Calculated properties

| Crystal | Space group | Case | Theory | Volume [Å³/atom] | observed |
|---|---|---|---|---|---|
| Ge5 Pb1 | Imm2 | - | PBEsol | 25.5 | - |
| O1 S8 W3 | Cmmm | under an applied pressure of 8 GPa | vdW-DF-cx | 24.0 | - |
| TaW2Nb | Pm | - | HSE06 | 16.7 | - |
| In1 Mg1 Ni2 | P63/mmc | - | SevenNet-0 (machine-learned potential) | 15.4 | - |
| In2 Mg1 S1 Se1 Te2 | P1 | - | MACE-MPA-0 (machine-learned potential) | 32.7 | - |
| Bi2O2Se (bismuth oxyselenide) | I4/mmm | biaxial ε_∥ = -3%, (110) plane | SCAN+rVV10 | 17.6 | unstrained Bi2O2Se (I4/mmm): volume 18.49 Å³/atom (diffraction) |
| Ge1 Na1 Sb1 | P63mc | - | r²SCAN+SOC | 27.9 | - |
| HfO2 | P42/nmc | -2.4% biaxial strain in the (100) plane | PBEsol | 10.6 | unstrained HfO2 (P21/c): volume 11.53 Å³/atom (diffraction) |
| S2 Sc3 | R-3m | [0001] axis strained uniaxially by +2.4% | SevenNet-l3i5 (machine-learned potential) | 19.5 | - |
| Hf1 Mo1 Si1 | Fmmm | - | r²SCAN+SOC | 16.1 | - |
| brookite titanium dioxide | - | [001] axis strained uniaxially by -1.6% | r²SCAN+D3(BJ)-ATM | 10.6 | unstrained TiO2 (Pbca): volume 10.72 Å³/atom (diffraction) |
| Ba2 Cu1 Ge6 Ni1 | Amm2 | under an applied pressure of 8 GPa | SG4 | 18.3 | - |
| AuInTe4 | C2/m | -1.5% biaxial strain in the (001) plane | r²SCAN | 29.7 | - |
| cubic CaSiO3 perovskite | Pm-3m | +4.5% biaxial strain in the (110) plane | HSE06 | 9.7 | unstrained CaSiO3 (P-1): volume 13.26 Å³/atom (diffraction) |
| Hf1 Nb3 Pd3 Ti3 Zr2 | Cmm2 | - | PBEsol | 17.3 | - |
| Ge1 Hg1 In2 Sr1 | I4mm | - | r²SCAN | 26.6 | - |